* tetragonal NbGaCa$_2$O$_6$ in I4/m: RPA@r2SCAN E$_{form}$ -2.92 eV atom⁻¹
* rhombohedral Bi$_4$Ga$_4$HgTe in R3m: vdW-DF-cx (remark: doubtful: it includes the strain energy of another functional's geometry) E$_{form}$ 0.05 eV atom⁻¹
* Hf2PdCu2 in I4/mmm: SevenNet-l3i5 (machine-learned potential) E$_{form}$ -0.39 eV atom⁻¹
* Cu2ZnSnS2TeSe in Cm: MACE-MPA-0 (machine-learned potential) isotropic aggregate V$_S$ 1.939 km/s, θ$_D$ from the mean sound velocity 226.7 K
* tetragonal beta-bismuth(III) oxide: HSE calculated band-gap energy 2.68 eV; vs measured: band gap 2.58 eV (β, tetragonal)
* cubic FeSi (iron monosilicide) in Pm-3m, +2% biaxial strain in the (110) plane: CHGNet 0.3.0 (machine-learned potential) energy relative to the unstrained structure 5.227 meV atom⁻¹, average in-plane stress (σ$_{xx}$ + σ$_{yy}$)/2 (tensile > 0) 3.244 GPa
* hexagonal AgZrCd in P6$_3$/mmc: LAK E$_{form}$ 0.02 eV atom⁻¹
* rhombohedral Al$_3$Sc$_2$Ge in R-3m: DFT-LDA mean atomic volume 16.7 Å3/atom
* trigonal ordered MnSe$_{0.125}$Te$_{0.875}$ in P3m1, on the lattice of Zn8SeTe7: TASK highest spin magnetic moment among all atomic sites 4.559 μB
* tetragonal CuKCl$_2$ in I-42d: GGA-PBEsol static dielectric constant κ 9.2
* pyrite-type germania: WC mean atomic volume 8.9 Å3/atom; vs measured: GeO2 (P42/mnm): volume 9.26 Å³/atom (diffraction)
* orthorhombic AlAuHf in Amm2: DFT-LDA density of states within about 0.4 eV of the Fermi energy 0.549 states/eV per atom
* orthorhombic CdBeSeTe in Pmm2, +1% biaxial strain in the (100) plane: GGA-PBEsol mean atomic volume 25.0 Å3/atom
* AgAl7 in Cmmm: GGA-PBEsol (remark: doubtful) density of states within about 0.2 eV of the Fermi energy 0.330 states/eV per atom
* SnO2 in Pnma: HSE calculated direct gap E$_g$,dir 3.016 eV; vs measured: SnO2 (rutile, P42/mnm): band gap 3.7 eV (0 K)
* hexagonal GaSH in P-6m2: SG4 density of states within about 0.2 eV of the Fermi energy 0.297 states/eV per atom, average v$_F$ 7.177 10⁵ m/s
* Y2SiMoO8 in I-4, -1.2% biaxial strain in the (001) plane: GGA-PBEsol mean atomic volume 11.3 Å3/atom
* monoclinic Bi$_2$Ga$_2$Fr$_2$O in C2/m: HSE calculated band-gap energy 0.51 eV
* HfGeSe4 in I41/a, +1.2% uniaxial strain along [100]: r²SCAN (remark: without LO-TO splitting) ω$_{max}$(Γ) 250 1/cm
* GaSbO4 in C2/m: optB88-vdW (remark: doubtful) reciprocal of the direction-averaged inverse hole effective mass 5.976 m_0
* CaVZnF6 in P312: HSE highest spin magnetic moment among all atomic sites 2.450 μB
* tetragonal SbAsO$_4$ in I4$_1$md: r²SCAN E$_{form}$ -1.22 eV atom⁻¹
* RaSrPd2O6 in P3m1: DFT-LDA calculated direct gap E$_g$,dir 1.562 eV
* hexagonal InZr$_4$N$_2$S in P-6m2: r²SCAN E$_{form}$ -1.53 eV atom⁻¹
* YBC in P-6m2: MACE-MPA-0 (machine-learned potential) (remark: doubtful: the cell and its end members may not have kept one structure) E$_{mix}$ (ref. YB$_2$ and YC$_2$, both P6/mmm) -85.64 meV atom⁻¹
* Ce2N2Se in P-3m1, -3% biaxial strain in the (0001) plane, other dimensions held: GGA-PBEsol lowest zone-center optical phonon frequency (negative if imaginary) 127.5 1/cm
* tetragonal Al$_2$FeMn in P4/mmm: GGA-PBEsol single-crystal elastic constant C12 101.2 GPa, single-crystal elastic constant C13 130.3 GPa, single-crystal elastic constant C33 236.4 GPa, single-crystal elastic constant C44 143.0 GPa, highest spin magnetic moment among all atomic sites 2.182 μB, VRH Poisson's ratio 0.240
* tetragonal Li$_3$SbSe$_4$ in I-42m: r²SCAN (remark: without LO-TO splitting) ω$_{max}$(Γ) 355 1/cm
* monoclinic Mg$_3$CaH$_4$N$_4$ in P2: r2SCAN+rVV10 E$_{form}$ -0.74 eV atom⁻¹
* trigonal HfSnSSe$_3$ in P3m1: BEEF-vdW E$_{form}$ -0.85 eV atom⁻¹
* rhombohedral ZnHg$_2$BeTe$_4$ in R3m, +2.4% biaxial strain in the (10-10) plane: MACE-MPA-0 (machine-learned potential) (remark: without LO-TO splitting) ω$_{max}$(Γ) 443 1/cm
* rhombohedral SbInS$_3$ in R3c: GGA-PBEsol mean atomic volume 24.1 Å3/atom